Computed values

[PBE+U] AgNa3NiO3 (Cc): unit-cell edge length a = 11.53 Å, lattice constant b = 5.470 Å, unit-cell edge length c = 8.268 Å, conventional unit cell angle β = 109.1 °
[DFT-PBE] Hf2N4TiZr (Cm), biaxially strained by -1.6% in the (001) plane: unit-cell edge length a = 10.36 Å, lattice constant b = 3.130 Å, unit-cell edge length c = 5.583 Å, ρ_calc = 10.29 g cm⁻³, average nearest-neighbor distance = 2.203 Å, shortest Zr–neighbor distance in the first coordination shell = 2.234 Å
[DFT-PBE] ordered W0.5Mo0.5Al5 (P312): unit-cell edge length a = 4.910 Å, unit-cell edge length c = 8.882 Å, ρ_calc = 4.921 g cm⁻³, average nearest-neighbor distance = 2.753 Å, shortest Mo–neighbor distance in the first coordination shell = 2.749 Å, distance from Mo to its farthest first-shell neighbor = 2.835 Å
[DFT-PBEsol] InLiO (P4/mmm), biaxially strained by -1.5% in the (001) plane: unit-cell edge length a = 2.938 Å, unit-cell edge length c = 4.474 Å, ρ_calc = 5.922 g cm⁻³, average nearest-neighbor distance = 2.131 Å, shortest In–neighbor distance in the first coordination shell = 2.237 Å, distance from In to its farthest first-shell neighbor = 2.237 Å
[DFT (r2SCAN)] B11 AgZr: unit-cell edge length a = 3.479 Å, unit-cell edge length c = 6.613 Å, ρ_calc = 8.259 g cm⁻³, average nearest-neighbor distance = 2.908 Å, minimum distance from Ag to any other atom = 2.878 Å; vs measured: a = 3.47 Å (TiCu type (B11))
[DFT-PBEsol] Cd2SeTe2Zn (P3m1): unit-cell edge length a = 4.394 Å, unit-cell edge length c = 10.80 Å, ρ_calc = 5.745 g cm⁻³, average nearest-neighbor distance = 2.639 Å, shortest Zn–neighbor distance in the first coordination shell = 2.625 Å, distance from Zn to its farthest first-shell neighbor = 2.663 Å
[PBE+U] Ba3NiP2O9 (P63/mmc): unit-cell edge length a = 5.629 Å, unit-cell edge length c = 13.42 Å
[PBE+U] Ca2MnNiO5 (Ima2): unit-cell edge length a = 14.97 Å, lattice constant b = 5.509 Å, unit-cell edge length c = 5.320 Å
[DFT-PBEsol] O6Sr2TiZr (Pmm2), external pressure of 6 GPa: unit-cell edge length a = 3.970 Å, lattice constant b = 7.883 Å, unit-cell edge length c = 4.045 Å, ρ_calc = 5.383 g cm⁻³, average nearest-neighbor distance = 2.071 Å
[PBE+D3(BJ)] I2SSb2Se (Pmn21), under uniaxial strain of -2.4% in the [010] direction: unit-cell edge length a = 4.091 Å, lattice constant b = 8.345 Å, unit-cell edge length c = 10.35 Å, ρ_calc = 5.717 g cm⁻³, average nearest-neighbor distance = 2.767 Å, shortest S–neighbor distance in the first coordination shell = 2.510 Å
[DFT-PBE] L10 GaMn: unit-cell edge length a = 2.709 Å, unit-cell edge length c = 3.670 Å, ρ_calc = 7.688 g cm⁻³, average nearest-neighbor distance = 2.652 Å
[DFT-PBE] Tl2CdSnTe4 (I-42m), +1.5% uniaxial strain along [110]: unit-cell edge length a = 8.737 Å, unit-cell edge length c = 7.293 Å, ρ_calc = 6.863 g cm⁻³, average nearest-neighbor distance = 3.034 Å, shortest Tl–neighbor distance in the first coordination shell = 3.646 Å, distance from Tl to its farthest first-shell neighbor = 3.759 Å; vs measured: unstrained Tl2CdSnTe4 (I-42m): a = 8.425 Å